First-principles data

Q: What does PBEsol give for BiMoN2 (space group R-3m)?
A: The density is 10.31 g/cm³, the mean distance to the nearest neighbour is 2.277 Å, the lattice constant a is 3.039 Å, the lattice constant c is 20.11 Å and the mean distance from the Bi site to its 12 nearest neighbours is 2.928 Å.

Task: estimate the MACE-MPA-0+D3(BJ) (machine-learned potential) result for In3AlAs2Sb2 (space group P-4m2) (+2.4% [100] uniaxial strain).
Answer: volume 30.0 Å³/atom

Q: What does r²SCAN give for RhAg3Cu4 (space group P2/m) ((001) plane strained biaxially by +0.8%)?
A: The calculated band gap is 0.00 eV.

Q: What does r²SCAN give for Kr (space group Fm-3m) (at 6 GPa) (remark: doubtful)?
A: The hole mass (harmonic mean over directions) is 1.074 m_e.

Q: What does r²SCAN give for Hf2S (dihafnium sulfide) (space group P63/mmc) (+1.5% shear deformation between [0001] and [11-20])?
A: The density of states within about 0.2 eV of the Fermi level is 0.424 states/eV per atom, the energy relative to the unstrained cell is 1.446 meV/atom and the shear stress is 1.586 GPa.

Task: estimate the LDA result for AlGa3S4Br4 (space group Cm).
Answer: calculated smallest direct gap 2.092 eV

Q: What does r²SCAN give for Ti3Ni4Ge4 (space group Immm) ((001) plane strained biaxially by -1%)?
A: The calculated band gap is 0.00 eV.

Q: What does r²SCAN+D4 give for α-tetrafluoromethane (space group C2/c) (at 2 GPa) (remark: doubtful)?
A: The hole mass (harmonic mean over directions) is 6.903 m_e.

Task: estimate the PBEsol result for MnFe2PtPd2 (space group P4mm).
Answer: volume 13.5 Å³/atom

Q: What does LDA give for CdGeIn2O5 (space group P3m1)?
A: The volume is 12.8 Å³/atom.

Q: What does SevenNet-0 (machine-learned potential) give for Ba2Ti2SnO8 (space group C2/m) (remark: without LO-TO splitting)?
A: The highest zone-center phonon is 633 cm-1.

Q: What does r²SCAN give for Mo2SSeTe2 (space group R3m)?
A: The calculated band gap is 0.54 eV.

Task: estimate the rVV10 result for urea (CH4N2O) (space group P-421m) (at 2 GPa).
Answer: volume 8.2 Å³/atom
As measured, CH4N2O (P-421m) at ambient pressure has a volume of 9.11 Å³/atom (293 K, diffraction).

Q: What does r²SCAN+D3(BJ) give for C5H5BrClN (space group Pca21) (at 0.5 GPa) (remark: doubtful)?
A: The hole mass (harmonic mean over directions) is 3.982 m_e.

Task: estimate the HSE06 result for CsCuC2 (space group P4/mmm).
Answer: calculated smallest direct gap 2.976 eV and median energy of the optical transitions 8.446 eV

Task: estimate the r²SCAN result for Pb7S3Se3Te (space group R3m) ((0001) plane strained biaxially by -1%).
Answer: volume 28.7 Å³/atom

Q: What does HSE06 give for CsKNb2O6 (space group Amm2)?
A: The calculated smallest direct gap is 4.998 eV.

Task: estimate the r²SCAN result for Sc2Ir2Zn (space group Immm) (in the Sc2Co2Zn lattice).
Answer: density of states within about 0.2 eV of the Fermi level 0.546 states/eV per atom

Task: estimate the HSE06 result for TaNbPd4 (space group Cmmm) (-1% biaxial strain in the (001) plane).
Answer: volume 15.5 Å³/atom

Q: What does MACE-MPA-0 (machine-learned potential) give for YNbSe4 (space group C2/c)?
A: The volume is 25.2 Å³/atom.

Q: What does rSCAN give for BaSrGe4O6 (space group Amm2) (remark: doubtful: it includes the strain energy of another functional's geometry)?
A: The formation energy is -2.02 eV/atom.

Q: What does HSE06 give for Mg2La2Sb2N (space group I4/mmm)?
A: The density of states within about 0.2 eV of the Fermi level is 0.270 states/eV per atom, the shear modulus (Hill average) is 41.93 GPa, the Young's modulus (Hill average) is 103.3 GPa, the elastic constant C11 is 113.2 GPa, the elastic constant C12 is 58.73 GPa and the elastic constant C13 is 24.19 GPa.

Task: estimate the HSE06 result for Li9BiSb2 (space group Immm) ((001) plane strained biaxially by -1.5%).
Answer: volume 17.2 Å³/atom

Q: What does SevenNet-0 (machine-learned potential) give for tetragonal TiIr (-1.6% [110] uniaxial strain)?
A: The energy relative to the unstrained cell is 1.549 meV/atom and the uniaxial stress, positive in tension is -2.090 GPa.

Task: estimate the SCAN result for Mg2Ga2O5 (space group P63/mmc) (in the Mg2In2O5 lattice).
Answer: reflectance at 589 nm 14.57 %, refractive index at 589 nm 2.220, extinction coefficient at 589 nm 0.160, refractive index at 193 nm 2.090 and extinction coefficient at 193 nm 0.639

Q: What does PET-OMat-S (machine-learned potential) give for CrCo2PdN (space group P4/mmm)?
A: The volume is 11.1 Å³/atom.

Q: What does PBEsol give for Cd5MgSe4Te2 (space group P3m1) (-0.8% uniaxial strain along [11-20]) (remark: doubtful: the gap is so narrow that the bands may be crossed or inverted)?
A: The calculated band gap is 0.12 eV.

Task: estimate the rev-vdW-DF2 result for UAu2 (space group Cmmm).
Answer: density of states within about 0.4 eV of the Fermi level 1.543 states/eV per atom and largest spin moment on one atom 2.406 μB
As measured, UAu2 (P6/mmm) has an ordered moment of 1 μB (for U, 2 K, magnetometry and neutron diffraction).

Task: estimate the PBEsol+DMFT result for Mn3Co4Ge (space group Cmcm).
Answer: largest lasting moment of a d shell in the paramagnet 3.374 μB and largest instantaneous moment of a d shell 3.568 μB

Q: What does PET-OMat-S+D3(BJ) (machine-learned potential) give for Al2PAs (space group R-3m)?
A: The shear modulus (Hill average) is 38.26 GPa, the Young's modulus (Hill average) is 97.33 GPa, the elastic constant C11 is 129.2 GPa, the elastic constant C12 is 47.80 GPa, the elastic constant C13 is 34.22 GPa and the elastic constant C33 is 150.0 GPa.

Q: What does PET-OMat-S (machine-learned potential) give for In3B2Sb5 (space group I-4m2)?
A: The shear modulus (Hill average) is 23.28 GPa, the Young's modulus (Hill average) is 60.83 GPa, the elastic constant C11 is 82.78 GPa, the elastic constant C12 is 30.38 GPa, the elastic constant C13 is 41.63 GPa and the elastic constant C33 is 78.56 GPa.

Q: What does r²SCAN give for WMoRuCo5 (space group C2) (-0.8% uniaxial strain along [010])?
A: The lattice constant a is 9.695 Å, the lattice constant b is 8.833 Å, the lattice constant c is 6.586 Å, the density is 12.01 g/cm³, the mean distance to the nearest neighbour is 2.486 Å and the shortest distance from Ru to its first shell of neighbours is 2.477 Å.